When Sc2O3 (space group R-3c, No. 167) is calculated with PBEsol, the volume is 12 Å^3/atom. Measurements on Sc2O3 (Ia-3) find a volume of 11.92 Å³/atom (diffraction).
When In3Al2P2As3 (space group Cm, No. 8) is calculated with PBEsol, the volume is 25 Å^3/atom.
We ran SevenNet-l3i5+D3(BJ) (machine-learned potential) on In3GaO6 (space group R3, No. 146) and found that its volume is 12 Å^3/atom.
We ran PET-MAD-S 1.6 (machine-learned potential) on TiMoN2 (space group P-3m1, No. 164) and found that its volume is 10 Å^3/atom.
When Cs2LiSbIBr5 (space group Cm, No. 8) is calculated with PET-OMat-S (machine-learned potential), the volume is 41 Å^3/atom.
We ran PBE on Ni3Sn (space group P63/mmc, No. 194) and found that its volume is 13 Å^3/atom. Experimentally, it has a volume of 12.89 Å³/atom (diffraction).
We ran r²SCAN on Mn (space group Fm-3m, No. 225) and found that its volume is 10 Å^3/atom. When Mn (I-43m) is measured, the volume is 12.20 Å³/atom (diffraction).
When In5AlSb6 (space group Pm) is calculated with SevenNet-0 (machine-learned potential), the volume is 35 Å^3/atom.